yttrium zirconium sulfide (YZrS3) in #62 by r2SCAN meta-GGA → largest sphere-integrated spin magnetisation 0.33 Bohr magnetons, stabilization energy of the best altermagnetic state over the best competing magnetic state -12 meV per magnetic atom
MnSiF6·6H2O in P-3 by r2SCAN+U+rVV10 shifted to the HSE06 gap → energy at which direct absorption first reaches 1 per micrometre 7.21 eV, theoretical absorption edge offset above Eg 1.95 eV, energy at which direct absorption first reaches 10 per micrometre 9.18 eV, 589 nm absorption coefficient due to k-conserving transitions 0.00 per μm, ideal solar cell efficiency for a 0.5 μm thick absorber with direct absorption only 0.0 %
Cd(BF4)F in C2/c by r2SCAN meta-GGA → avg. Bader charge (Cd) 1.57 e, avg. Bader charge (B) 2.52 e, avg. Bader charge (F) -0.82 e
PtO2 in P63mc by r2SCAN+rVV10 → 5d-projected electron count per Pt site in the occupied bands 7.6, Pt 5d-band center vs. VBM (occupied states) -3.77 eV, 2p-projected electron count per O site in the occupied bands 4.8, O 2p-band center vs. VBM (occupied states) -4.33 eV
intermetallic V4GaAl4 in #139 by r2SCAN meta-GGA → 3p-projected electron count per Al site in the occupied bands 2.3, centroid of the occupied Al 3p PDOS (EF = 0) -4.13 eV
nickel rhenium fluoride (NiReF6) in #148 by r2SCAN+U → 3d-projected electron count per Ni site in the occupied bands 8.1, Ni 3d-band center vs. VBM (occupied states) -3.62 eV, 5d-projected electron count per Re site in the occupied bands 4.3, Re 5d-band center vs. VBM (occupied states) -3.41 eV, 2p-projected electron count per F site in the occupied bands 5.6, F 2p-band center vs. VBM (occupied states) -5.39 eV
chromium nitride (CrN) in #59 by r2SCAN meta-GGA → rigidity modulus 61.2 GPa, Young's modulus E 161 GPa, lateral contraction ratio ν 0.31, mass density 4.88 g cm⁻³, bulk modulus 139 GPa, universal anisotropy 0.19; vs measured: CrN (Fm-3m): Young's modulus 400 GPa (298 K), Poisson's ratio 0.22 (film); CrN (Pnma): bulk modulus 262 GPa (powder, 295 K, synchrotron XRD in a diamond-anvil cell); CrN (fcc, Fm-3m): density 6.12 g/cm³
strontium nickel phosphide (SrNi4P3) in #123 by r2SCAN meta-GGA → bare plasma frequency ωpl 4.65 eV, RMS Fermi velocity 4.58 ×10⁵ m/s, interconnect figure of merit ρλ 10.7 ×10⁻¹⁶ Ω m², minimum unscreened plasma frequency 1.96 eV, maximum plasma frequency 5.53 eV, product of resistivity and electron mean free path along the most favourable axis 7.66 ×10⁻¹⁶ Ω m²